ZrAgIn2 (P4/mmm)
functional: RPA@r²SCAN
ΔHf: -0.3 eV per atom

SnBiO2Br (I4mm)
functional: rev-vdW-DF2
mean atomic volume: 20 A^3/atom

B19 TiAu martensite, +0.5% biaxial strain in the (001) plane
functional: PBEsol+DMFT
largest long-lived d-shell local moment in the paramagnetic state: 0.584 Bohr magnetons
maximum short-time (τ = 0) d-shell moment: 1.745 Bohr magnetons
quasiparticle mass renormalization: 1.623

ScNbSn (P4/nmm)
functional: DFT (PBEsol)
remark: without LO-TO splitting
highest-frequency Γ mode without LO–TO splitting: 235 cm-1

TaVPd10 (C2/m)
functional: DFT (PBEsol)
vL (polycrystal): 5.144 km/s
speed of sound (shear waves, polycrystal): 2.627 km/s
Debye temperature (elastic): 358.8 K

Mo2B3 (Imm2)
functional: AM05
ΔHf: -0.5 eV per atom

ScRhNi2 (P4/mmm)
functional: hybrid DFT (HSE06)
remark: doubtful: it relaxed to a cell whose proportions differ from the given one's by over 8%
mean atomic volume: 14 A^3/atom

Hf2NbRh6Zn3 (Immm)
functional: DFT (PBEsol)
softest optical mode frequency at q = 0 (negative if unstable): 76.73 cm-1

Ag3Sb11 (Cm)
functional: AM05
mean atomic volume: 33 A^3/atom

PtNi2Co3 (P4/mmm)
functional: EAM (force field)
mean atomic volume: 12 A^3/atom

V2Ir3Sn (P4/mmm)
functional: DFT (LDA)
remark: doubtful: it includes the strain energy of another functional's geometry
ΔHf: -0.3 eV per atom

TeO3 (R-3c), at 4 GPa
functional: DFT (r2SCAN)
mean atomic volume: 11 A^3/atom
lab value: TeO3 (R-3c) at ambient pressure: volume = 11.35 Å³/atom (diffraction)

Pt2CuAl (P4/mmm)
functional: DFT (r2SCAN)
intrinsic resistivity at 300 K: 11 μΩ-cm

Co4Rh (I4/m), +2% biaxial strain in the (001) plane
functional: DFT (LDA)
calculated bandgap: 0.0 eV

TaNS (C2/m)
functional: hybrid DFT (HSE06)
softest optical mode frequency at q = 0 (negative if unstable): 22.07 cm-1

MgLu2GeO6 (R3)
functional: DFT (r2SCAN)
mean atomic volume: 11 A^3/atom

Mg3ZnSe2Te2 (R3m)
functional: PET-OMat-S+D3(BJ) (machine-learned potential)
ΔHf: -0.9 eV per atom

Sc3LaAl8 (P3m1)
functional: r²SCAN+SOC
electronic DOS in a window of about ±0.4 eV centered on the Fermi energy: 0.561 states/eV per atom

BaPt2Au3 (Cmmm)
functional: WC
electronic DOS in a window of about ±0.4 eV centered on the Fermi energy: 0.361 states/eV per atom
frequency of the highest optical mode at Γ in the computed cell: 189.7 cm-1
enthalpy of mixing ΔH_mix from the P6/mmm end members BaPt5 and BaAu5: -24.95 meV atom⁻¹

TiIrGa5 (P4/mmm)
functional: hybrid DFT (HSE06)
electronic DOS in a window of about ±0.2 eV centered on the Fermi energy: 0.345 states/eV per atom

Sr3Ga3Ge2SbO14 (P321), +3% biaxial strain in the (0001) plane
functional: SevenNet-l3i5 (machine-learned potential)
mean atomic volume: 15 A^3/atom

PbMnBr2I2 (C2/m)
functional: MACE-MPA-0+D3(BJ) (machine-learned potential)
mean atomic volume: 34 A^3/atom

MgTiO3 (Cmcm)
functional: DFT (PBEsol)
remark: without LO-TO splitting
highest-frequency Γ mode without LO–TO splitting: 702 cm-1
lab value: MgTiO3 (R-3): highest zone-centre phonon = 714 cm⁻¹ (powder, 293 K, Raman spectroscopy)

TiIrZnCu (F-43m)
functional: HSE12s
electronic DOS in a window of about ±0.2 eV centered on the Fermi energy: 0.665 states/eV per atom
⟨vF⟩: 4.525 10⁵ m/s